DFT-PBEsol gives Pt2Sn3 in No. 11 a volume of 22.3 Å^3/atom. When Pt2Sn3 (P63/mmc) is measured, the volume is 21.08 Å³/atom (diffraction).
GFN1-xTB (tight binding) gives Al2GaP2As in I4mm a volume of 17.4 Å^3/atom.
DFT-HSE06 predicts that bismuth niobate (BiNbO4) in No. 36 ([100] axis strained uniaxially by +2%) has a volume of 13.9 Å^3/atom. Experiment gives unstrained BiNbO4 (P-1) a volume of 13.55 Å³/atom (diffraction).
DFT-r2SCAN gives alpha-PbO2 in Pbcn (-0.8% uniaxial strain along [001]) a volume of 13.7 Å^3/atom. Measurements on unstrained PbO2 (Pbcn) find a volume of 13.49 Å³/atom (diffraction).
PET-OMat-S (machine-learned potential) gives Sr3Al2In4 in C2/m a volume of 29.7 Å^3/atom.
DFT-PBEsol gives BiO6Ru2 in No. 162 (+1% (0001) biaxial strain) a volume of 12.5 Å^3/atom.
vdW-DF3-opt1 predicts that C8H24In2N2 in No. 14 has a volume of 9.2 Å^3/atom.
PET-OMat-S (machine-learned potential) gives Pb2SiS4 in P21/m a volume of 25.8 Å^3/atom. Measurements on Pb2SiS4 (P21/c) find a volume of 24.43 Å³/atom (diffraction).